Simulation summary

In the lab, undoped TaGaO4 (P2/c) shows a band gap of 4.61 eV (powder, diffuse reflectance). Calculations on platinum at the gallium position (Pt$_\text{Ga}$) in wolframite-type TaGaO$_{4}$ [#13] (25% Pt) with GGA-PBEsol (remark: doubtful: the moment doesn't fit the electron count, so bands are partly filled on this k-mesh) yield a theoretical largest spacing between adjacent energy levels near the Fermi level of 1.431 eV and a theoretical highest occupied to lowest unoccupied eigenvalue gap of 0.000 eV.